rev-vdW-DF2 gives tetragonal PbClI [P4/nmm] a bulk modulus of 36 GPa.
SevenNet-0 (machine-learned potential) gives orthorhombic HgAg$_2$SiSe$_4$ [Pmn2$_1$] a bulk modulus of 43 GPa.
PET-MAD-S 1.6 (machine-learned potential) predicts that tetragonal Zn$_3$Se$_2$Te [I$\bar{4}$m2] has a bulk modulus of 55 GPa.
rVV10 gives monoclinic Sn$_2$GeZnSe$_4$ [Pm] a bulk modulus of 24 GPa.
PET-OMAD-S (machine-learned potential) gives cubic RhV$_7$ [Im$\bar{3}$m] a bulk modulus of 192 GPa.
MACE-MPA-0 (machine-learned potential) gives orthorhombic MgCs$_2$Ge [Cmcm] a bulk modulus of 13 GPa.
LDA predicts that K2Cd [P6/mmm] has a bulk modulus of 9 GPa.
r2SCAN gives orthorhombic AlIn$_4$PAs$_4$ [Imm2] a bulk modulus of 63 GPa.
PBEsol predicts that hexagonal Sn$_2$InAg$_3$ [P6/mmm] has a bulk modulus of 70 GPa.
r2SCAN predicts that trigonal Rh$_2$YMgSi$_2$ [P$\bar{3}$m1] has a bulk modulus of 123 GPa.
PET-OMat-S (machine-learned potential) predicts that Ni3Au2AgIn2 [Amm2] has a bulk modulus of 128 GPa.
MACE-MPA-0 (machine-learned potential) predicts that tetragonal NiCo$_8$ [I4/mmm] has a bulk modulus of 211 GPa.
PET-OMat-S (machine-learned potential) predicts that Hg3Zn2S5 [Cm] has a bulk modulus of 56 GPa.
r2SCAN gives trigonal HfSrTeO$_6$ [P312] (lattice parameters set to SrPtTeO$_6$ values) a bulk modulus of 117 GPa.
Experimentally, VO2 (monoclinic M1, P21/c) has a bulk modulus of 213 GPa (300 K, high-pressure powder XRD). PBEsol gives monoclinic vanadium dioxide (VO$_2$) [C2/m] a bulk modulus of 159 GPa.
SevenNet-0 (machine-learned potential) predicts that tetragonal SnPb$_2$STe$_2$ [I4/mmm] has a bulk modulus of 36 GPa.
MACE-MPA-0 (machine-learned potential) predicts that Hf2SiNi4Ge4 [Immm] has a bulk modulus of 136 GPa.
PBEsol predicts that orthorhombic Hg$_3$CdSTe$_3$ [Amm2] (lattice parameters set to MgHg$_3$STe$_3$ values) has a bulk modulus of 46 GPa.
PBEsol gives rhombohedral GeSnO$_3$ [R3m] a bulk modulus of 111 GPa.
MACE-MPA-0 (machine-learned potential) gives Cd7S5SeTe [R3m] a bulk modulus of 62 GPa.
PBEsol predicts that trigonal Pd$_2$SbTe$_3$ [P$\bar{3}$m1] has a bulk modulus of 71 GPa.
MACE-MPA-0 (machine-learned potential) gives hexagonal Pt$_6$MoCr [P$\bar{6}$m2] a bulk modulus of 240 GPa.
PBEsol gives rhombohedral Zn$_4$AuLi$_3$Pd$_4$Ba$_4$ [R3m] a bulk modulus of 44 GPa.
r2SCAN predicts that FeCo2Pb [Fm-3m] has a bulk modulus of 160 GPa.